Calculated properties

When MgCdSb4 in F222 is calculated with HSE06, the theoretical least direct gap is 1.28 eV.
When Al5 N3 O3 in Pmm2, #25 is calculated with HSE06, the theoretical least direct gap is 5.18 eV.
When As1 B2 P1 in I-42d, #122 is calculated with HSE06, the theoretical least direct gap is 2.04 eV, the theoretical band gap with spin-orbit coupling is 1.81 eV, the density is 4.23 g/cm³ and the energy above competing phases is 16 meV/atom.
We ran HSE06+D3 on Cl1 H1 Mg1 Mo2 O1 Te4 in P3m1, #156 and found that its theoretical least direct gap is 1.08 eV and its density is 6.74 g/cm³.
We ran HSE06 on (NOF2)(BF4) in C2 and found that its theoretical least direct gap is 4.13 eV.
When Al2 O6 Se1 in P321, #150 is calculated with HSE06, the theoretical least direct gap is 4.60 eV and the theoretical band gap with spin-orbit coupling is 4.60 eV.
We ran HSE06 on S5 V2 in P1, #1 and found that its theoretical least direct gap is 0.06 eV.
In experiments on S1 Se1 W1 (P3m1), the optical gap is 1.84 eV (film, 1 layer, photoluminescence band centre). In experiments on S1 Se1 W1 (alloy, P63/mmc), the optical gap is 1.77 eV (1 layer, micro-photoluminescence peak). We ran HSE06+D3 on S1 Se1 W1 in P6_3mc, #186 and found that its theoretical least direct gap is 2.29 eV, its theoretical band gap with spin-orbit coupling is 1.11 eV, its density is 9.18 g/cm³ and its energy above competing phases is 6 meV/atom.
When Mg1 Mn1 S2 in Pmn2_1, #31 is calculated with HSE06, the theoretical least direct gap is 3.72 eV.
Experimentally, Cu1 Hf1 Rb1 S3 (Cmcm) has a band gap of 1.7 eV (powder, diffuse reflectance). When Cu1 Hf1 Rb1 S3 in Cmcm, #63 is calculated with HSE06, the theoretical least direct gap is 1.67 eV.
We ran HSE06 on Ga2 Hg1 Te2 in P-3m1, #164 and found that its theoretical least direct gap is 1.45 eV and its theoretical band gap with spin-orbit coupling is 0.24 eV.
When O2 Si1 (P42/mnm) is measured, the optical gap is 8.75 eV (single crystal, 290 K, optical absorption threshold). We ran HSE06 on O2 Si1 in Ia-3d, #230 and found that its theoretical least direct gap is 7.61 eV.